| formula | symmetry | system | functional | remark | result | expt. |
|---|---|---|---|---|---|---|
| CGe$_3$Si$_2$ | Cm | point defect As$_{\mathrm{Ge}}$ (next to 1 C), 1 in 18 | optB86b-vdW | doubtful: it includes the strain energy of another functional's geometry | energy of substitution 0.50 eV | - |
| Ga4AlP5 | Imm2 | (010) surface, 9.7 Å film | SCAN | - | IP 5.74 eV | - |
| AlAs$_2$Ga$_2$P | I$\bar{4}$m2 | (100) surface plane, 5.9 Å film | PET-OMat-S (machine-learned potential) | - | surface energy 0.70 J m⁻² | - |
| vacancy-ordered double perovskite cesium hexachlorostannate | - | (111) surface plane, 18.6 Å film | PET-OMAD-S+D3(BJ) (machine-learned potential) | - | surface energy 0.20 J m⁻² | - |
| CuInNa$_2$P$_2$ | - | slab model of the (001) surface, about 7 Å thick | LDA | - | CBM depth below vacuum 2.50 eV | - |
| Na2TaNbO6 | R3 | - | LDA | - | average electron effective mass 0.59 m0 | - |
| thortveitite-type cadmium pyroarsenate | - | (110) surface plane, 16.7 Å film | PBEsol | doubtful: it includes the strain energy of another functional's geometry | surface energy 0.51 J m⁻² | - |
| CsI$_6$PtRb | F$\bar{4}$3m | - | PBEsol | - | V/N 39.2 Å^3/atom | - |
| NbSi$_4$TiZr$_2$ | Pm | - | PBE | - | unit-cell edge length a 5.187 Å; lattice constant b 3.740 Å; cell parameter along the c axis 6.803 Å; mass per unit volume 5.481 g/cm³; mean nearest-neighbour distance 2.551 Å; average distance from Nb to its 7 nearest neighbors 2.730 Å | - |
| AuCuSn | - | slab model of the (001) surface, about 13 Å thick, with Pb for the outermost Sn | PBEsol | doubtful | work function φ 4.22 eV | - |
| delta-hafnium nitride | - | - | PW91 | - | density of states within about 0.4 eV of the Fermi energy 0.316 states/eV per atom | - |
| AlSe$_4$V | P2/m | atomically thin sheet, 1 layer | LDA | - | largest local magnetic moment (spin contribution) 0.003 Bohr magnetons | - |
| S$_5$SeSn$_2$Ti | P3m1 | point defect As$_{\mathrm{S}}$ (site 2 of 5), 1 in 20 | PBE+D3(BJ) | - | unit-cell edge length a 3.599 Å; cell parameter along the c axis 17.43 Å; average of the 3 shortest interatomic distances from the doping site 2.708 Å; per-atom volume change ΔV/V$_0$ 0.233 % | - |
| Co$_3$FeNi$_3$Pd$_2$ | P31m | - | optB88-vdW | - | net magnetic moment μ 1.13 Bohr magnetons per atom | - |
| KRbS$_3$ | Cmc2$_1$ | (100) surface plane, 7.4 Å film | PBEsol | - | IP 4.56 eV | - |
| LiPdGa2 | Fm-3m | neutral Pd vacancy, 32-atom cell | r2SCAN | - | density of states within about 0.4 eV of the Fermi energy 0.248 states/eV per atom | - |
| Al$_3$As$_4$In | Cc | - | PBE+D3(BJ) | - | harmonic average of the effective mass of holes over crystal directions 0.206 m0 | - |
| SSeW | R3m | atomically thin sheet, 2 layers | r2SCAN | - | computed band gap 1.10 eV | SSeW (R3m): optical gap 1.84 eV (film, 1 layer, photoluminescence band centre) |
| Al2SbP | R3m | - | r2SCAN | doubtful: it includes the strain energy of another functional's geometry | heat of formation -0.41 eV/atom | - |
| Cs2SiF6 | Fm-3m | (110) surface, 6.3 Å film | MS2 | doubtful: it includes the strain energy of another functional's geometry | surface energy 0.16 J m⁻² | - |
| rock-salt silver chloride | Fm$\bar{3}$m | point defect Au$_{\mathrm{Ag}}$, 1 in 16 | HSE06@PBE | - | computed maximum gap around the Fermi energy 1.638 eV; computed energy gap between occupied and unoccupied states 1.638 eV | undoped AgCl (Fm-3m): band gap 3.33 eV (approximate) |
| VSi$_2$ (vanadium disilicide) | - | slab model of the (0001) surface, about 11 Å thick, with Ti for the outermost V | LDA | doubtful | work function φ 3.87 eV | - |
| cubic lithium antimonide | - | - | optB88-vdW | doubtful: it includes the strain energy of another functional's geometry | heat of formation -0.69 eV/atom | - |
| In$_2$SeTe | P3m1 | atomically thin sheet, 3 layers | HSE06@PBE | - | computed minimum direct band gap 1.171 eV | - |
| NiAs-type vanadium phosphide | - | (11$\bar{2}$0) surface plane, 11.0 Å film | r2SCAN | - | work function φ 4.54 eV | - |
| InN$_2$Sc | R$\bar{3}$m | (11$\bar{2}$0) surface plane, 8.2 Å film | LDA | - | IP 4.06 eV | - |
| SnSb | I-4m2 | - | PBE | - | density of states within about 0.2 eV of the Fermi energy 0.535 states/eV per atom | - |
| Si$_4$TaTi | Amm2 | - | r²SCAN+SOC | doubtful: it includes the strain energy of another functional's geometry | heat of formation -0.40 eV/atom | - |
| S$_3$SeSn$_2$ | Cm | atomically thin sheet, 2 layers | PBEsol+D3(BJ) | doubtful | IP 6.15 eV | - |
| CdMg$_2$O$_4$Zn | Amm2 | - | PBE | - | static relative permittivity 7.6 | - |
| MnP$_2$V | Pmn2$_1$ | (010) surface plane, 15.8 Å film | MACE-MPA-0 (machine-learned potential) | - | surface energy 2.10 J m⁻² | - |
| SrN$_2$ (strontium diazenide) | I4/mmm | neutral point defect H$_{\mathrm{i}}$, 24-atom cell | r2SCAN | - | maximum host-atom displacement Δr$_{max}$ 0.138 Å | - |